TaSe2 (space group R-3m) was studied in MS1, where its mean density of states in a window of roughly ±0.2 eV centred on E<sub>F</sub> equals 0.532 states/eV per atom and its mean Fermi velocity ⟨v<sub>F</sub>⟩ equals 5.059 10⁵ m/s. Within PBEsol, monoclinic Cu<sub>2</sub>InGa<sub>4</sub> (space group C2/m, No. 12) (under biaxial strain of +3% in the (100) plane) (remark: doubtful) is found to have an E(ε) − E(0) of 6.920 meV/atom. Cs2BaClI3 (space group Immm) was studied in PBEsol (remark: without LO-TO splitting), where its highest-frequency Γ mode without LO–TO splitting equals 224 1/cm. orthorhombic Cu<sub>3</sub>Mo<sub>13</sub> (space group Amm2, No. 38) was studied in r²SCAN, where its unit-cell parameter a equals 6.308 Å, its b equals 8.776 Å, its unit cell dimension c equals 8.688 Å, its density equals 9.929 g/cc, its mean nearest-neighbour distance equals 2.648 Å and its d<sub>min</sub>(Mo–first shell) equals 2.671 Å. Within HISS, orthorhombic TaMoN<sub>2</sub> (space group Pmm2, No. 25) (ordered Pmm2 structure with 50% unlike-atom pairs) is found to have a mean density of states in a window of roughly ±0.4 eV centred on E<sub>F</sub> of 0.299 states/eV per atom. Within PBEsol, monoclinic Ag<sub>2</sub>YGaGeO<sub>6</sub> (space group C2, No. 5) (under 1.5 GPa) is found to have an atomic volume of 13.8 Å³ per atom. Experiment gives NbSe2 (P63/mmc) a band gap of 0 eV (a metal, no gap). tetragonal NbSe<sub>2</sub> (space group I4<sub>1</sub>/a, No. 88) was studied in B1WC (remark: doubtful), where its theoretical bandgap energy equals 0.54 eV. orthorhombic FePt<sub>2</sub>Ni<sub>3</sub> (space group Pmmm, No. 47) (under 4 GPa) was studied in r²SCAN (remark: doubtful: two programs disagree under PBEsol), where its net magnetic moment μ equals 1.03 μ_B/atom. CaBi2O6 (space group P-31m) (+0.5% biaxial strain in the (10-10) plane) was studied in mBJ, where its electron band mass equals 0.57 m_e. Mn2CoInN (space group P4/mmm) (+1% biaxial strain in the (001) plane) was studied in r²SCAN, where its theoretical bandgap energy equals 0.00 eV. Mg4Hg4S7Se (space group P3m1) was studied in HSE06, where its density equals 5.037 g/cc, its mean nearest-neighbour distance equals 2.500 Å, its unit-cell parameter a equals 4.130 Å, its unit cell dimension c equals 26.85 Å and its Hg-site bond length averaged over the 4 nearest neighbours equals 2.556 Å. Within r²SCAN, alpha-TeO<sub>2</sub> (space group P4<sub>1</sub>2<sub>1</sub>2, No. 92) (under biaxial strain of +2% in the (001) plane) is found to have an orientationally averaged effective hole mass (harmonic average) of 2.969 m_e, a median optical transition energy of 6.414 eV, an E(ε) − E(0) of 2.648 meV/atom and a mean in-plane normal stress in the tension-positive convention of 1.672 GPa. Within PBEsol, monoclinic HfNb<sub>4</sub> (space group C2/m, No. 12) is found to have a mean density of states in a window of roughly ±0.2 eV centred on E<sub>F</sub> of 1.438 states/eV per atom, a G<sub>Hill</sub> of 34.24 GPa, a Hill-averaged Young's modulus of 96.00 GPa, a Poisson's ratio from the Hill-averaged bulk and shear moduli of 0.402, a longitudinal wave velocity of the polycrystalline aggregate of 4.560 km/s and a polycrystalline transverse sound velocity of 1.847 km/s. orthorhombic CCl<sub>2</sub>F<sub>2</sub> (space group Fdd2, No. 43) (under 2 GPa) was studied in PBEsol+D3, where its electron band mass equals 2.72 m_e. monoclinic C<sub>20</sub>H<sub>8</sub>N<sub>2</sub>S<sub>4</sub> (space group P2<sub>1</sub>, No. 4) (under 4.5 GPa) was studied in HSE12, where its theoretical direct gap E<sub>g</sub>,dir equals 2.386 eV and its orientationally averaged effective hole mass (harmonic average) equals 1.296 m_e. RbNaAuBr4 (space group Pmmm) was studied in MACE-MPA-0 (machine-learned potential) (remark: without LO-TO splitting), where its highest-frequency Γ mode without LO–TO splitting equals 177 1/cm. Within PET-MAD-S 1.6 (machine-learned potential), triclinic Fr<sub>3</sub>CuAg<sub>2</sub>Bi<sub>2</sub> (space group P-1, No. 2) (ordered P-1 structure with 33% unlike-atom pairs) is found to have a polycrystalline transverse sound velocity of 0.903 km/s and a θ<sub>D</sub> from the mean sound velocity of 89.11 K. Within OFR2, BaZnGa2Ge (space group C2) is found to have a mean density of states in a window of roughly ±0.4 eV centred on E<sub>F</sub> of 0.308 states/eV per atom. Within PBEsol, URh2Ge2 (space group I4/mmm, tetragonal) ([100] axis strained uniaxially by +2.4%) is found to have a net magnetic moment μ of 0.00 μ_B/atom. Within PBEsol, V2CrMn (space group P4/mmm) (remark: without LO-TO splitting) is found to have a highest-frequency Γ mode without LO–TO splitting of 340 1/cm. Pb3Te2Br2 (space group C2/m) was studied in MS1, where its theoretical bandgap energy equals 1.21 eV. Within r2SCAN+D3(BJ), Ga3Se2S (space group P3m1) (+1.5% biaxial strain in the (0001) plane) is found to have an orientationally averaged effective hole mass (harmonic average) of 0.333 m_e, an E(ε) − E(0) of 3.985 meV/atom and a mean in-plane normal stress in the tension-positive convention of 1.908 GPa. In experiments on Co0.75Mn0.25 (alloy, Fm-3m), the saturation moment per atom is 0.5 μB (magnetisation). MnCo3 (space group P-6m2) was studied in r²SCAN, where its net magnetic moment μ equals 2.20 μ_B/atom. Within mBEEF, monoclinic ordered Hf<sub>0.5</sub>Ti<sub>1.5</sub>CoAu (space group Cm, No. 8) (under 15 GPa) is found to have a theoretical bandgap energy of 0.00 eV.